crystal & space group & case & experimental value & functional & remark & result \\
\hline
Nb-Co compound Nb₃Co & Pm-3n & - & - & r2SCAN & - & density of states within about 0.4 eV of the Fermi level 0.928 states/eV per atom \\
CaSn2Se3 & P-3m1 & - & - & r2SCAN & - & volume 27 Å³ per atom \\
Cd₂C₃ (cadmium carbide) & C2/m & - & - & r2SCAN & - & energy of formation 0.8 eV per atom \\
MnCoSi (manganese cobalt silicide) & Pnma & - & volume = 12.27 Å³/atom (diffraction) & HSE06 & doubtful & volume 12 Å³ per atom \\
MnP-type rhodium monosilicide & - & - & RhSi (P213): formation enthalpy = -122.17 kJ/mol, or -0.63312 eV/atom & PET-OMat-S (machine-learned potential) & - & energy of formation -0.8 eV per atom \\
Ca₂Co₂SnSi (calcium cobalt tin silicide) & P4mm & 1/1 SL & - & MACE-MPA-0 (machine-learned potential) & - & elastic Debye temperature 320.7 K \\
CrRh3Zn2 & P4/mmm & - & - & MACE-MPA-0 (machine-learned potential) & - & elastic constant C44 101.3 GPa; Poisson's ratio (Hill average) 0.344; longitudinal speed of sound in a polycrystal 4.998 km/s; transverse speed of sound in a polycrystal 2.440 km/s; elastic Debye temperature 340.4 K \\
Ag1 Cu1 N4 P2 & I-4 & 1/1 SL & - & TASK & - & mean electron mass 0.46 electron masses \\
InCl & Fm-3m & - & InCl (P213): formation enthalpy = -44.6 kcal/mol (single crystal, 298 K) & LDA & - & energy of formation -0.8 eV per atom \\
Hf2ZrScNb4 & Cmm2 & 1 + 1 superlattice & - & PET-OMat-S (machine-learned potential) & - & volume 21 Å³ per atom \\
Br1 Cl1 O4 Sb2 Sr2 & P-1 & 2/2 SL & - & r2SCAN & doubtful & mean electron mass 1.01 electron masses \\
Ca2 Mo1 O8 Se1 & I-4 & 1/1 SL & - & PBEsol & doubtful & hole mass (harmonic mean over directions) 3.543 m_e \\
Y-Au-Cd compound YAuCd & P4/mmm & - & - & PET-OMat-S (machine-learned potential) & - & shear modulus (Hill average) 22.21 GPa; Young's modulus (Hill average) 60.53 GPa; elastic constant C11 89.96 GPa; elastic constant C12 63.70 GPa; elastic constant C13 63.15 GPa; elastic constant C33 100.3 GPa \\
B1 La1 N1 Rh1 & P4/nmm & - & - & r2SCAN & - & density of states within about 0.4 eV of the Fermi level 0.199 states/eV per atom \\
CeSnO₄ (cerium tin oxide) & R-3m & 1/1 SL & - & r²SCAN0 & - & volume 12 Å³ per atom \\
Ca₂MoWO₈ (calcium molybdenum tungsten oxide) & P2/c & 2/2 SL & - & r2SCAN & - & density 5.172 g/cm³; mean distance to the nearest neighbour 1.898 Å; lattice constant a 5.249 Å; lattice constant b 11.38 Å; lattice constant c 5.247 Å; β of the conventional cell 90.04 ° \\
B2 C2 Li1 Na1 & P-3m1 & 1/1 SL & - & mBJ & - & mean electron mass 0.57 electron masses \\
Ag2 Cu2 Ga1 In1 Sc2 & P-4m2 & 1/1 SL & - & HSE06 & - & density of states within about 0.4 eV of the Fermi level 0.287 states/eV per atom; shear modulus (Hill average) 34.42 GPa; Young's modulus (Hill average) 92.37 GPa; Poisson's ratio (Hill average) 0.342; longitudinal speed of sound in a polycrystal 4.382 km/s; transverse speed of sound in a polycrystal 2.148 km/s \\
MnCo2Ge & Fm-3m & - & ordered moment = 3.61 μB (for Mn, spin moment, neutron scattering) & r2SCAN & - & density of states within about 0.4 eV of the Fermi level 0.377 states/eV per atom; spin polarisation near the Fermi level 58.14 %; largest spin moment on one atom 3.245 μB; orbital moment of the most magnetic element 0.012 μB \\
AgInSe₂ (AISe) & R-3m & - & AgInSe2 (I-42d): formation enthalpy = -241.8 kJ/mol & AM05 & - & energy of formation -0.3 eV per atom \\
Co-Al-Ga compound Co₆AlGa & P4/nmm & 2/2 SL & - & PBEsol & - & volume 11 Å³ per atom \\
CdSnSe (cadmium tin selenide) & Cmme & - & - & HSE06 & doubtful: it includes the strain energy of another functional's geometry & energy of formation -0.2 eV per atom \\
In2Ga2AsPSb2 & P2 & 2 + 2 superlattice & - & r2SCAN & - & mean distance from P to its 4 nearest neighbours 2.518 Å; mean distance from As to its 4 nearest neighbours 2.594 Å \\
Nb₅RuGe₂ (niobium ruthenium germanide) & P-4m2 & - & - & N12-SX & - & density of states within about 0.4 eV of the Fermi level 0.309 states/eV per atom \\
Ti-Ag compound Ti₄Ag & I4/mmm & - & - & r²SCAN+D3(BJ) & - & energy of formation 0.0 eV per atom \\
Ag1 Cd1 Cu1 S4 Sn1 & I-4 & - & - & SG4 & - & onset of strong absorption (10 per μm) 1.301 eV; reflectance at 589 nm 21.09 %; refractive index at 589 nm 2.409; extinction coefficient at 589 nm 0.768; refractive index at 193 nm 2.099; extinction coefficient at 193 nm 1.829 \\
Ti3S & Cmcm & - & Ti3S (phase not stated): band gap = 0 eV (metallic, no gap) & r²SCAN+SOC & - & calculated band gap 0.0 eV \\
Ge1 Nb5 Ru1 Si1 & P-4m2 & 2/2 SL & - & HSE06 & - & calculated band gap 0.0 eV \\
Ta₆RhSb (tantalum rhodium antimonide) & Pm-3 & 1/1 SL & - & r2SCAN & - & density of states within about 0.4 eV of the Fermi level 0.997 states/eV per atom \\
CrB-type vanadium monoboride & - & - & band gap = 0 eV (metallic, no gap) & WC & - & calculated band gap 0.0 eV \\
Ba2 Br1 C1 I1 N1 P1 & Pm & 2/2 SL & - & PBEsol & - & calculated band gap 2.7 eV \\
orthorhombic germanium(II) sulfide & Pnma & - & formation enthalpy = -69 kJ/mol (orthorhombic) & LDA & doubtful: it includes the strain energy of another functional's geometry & energy of formation -0.4 eV per atom \\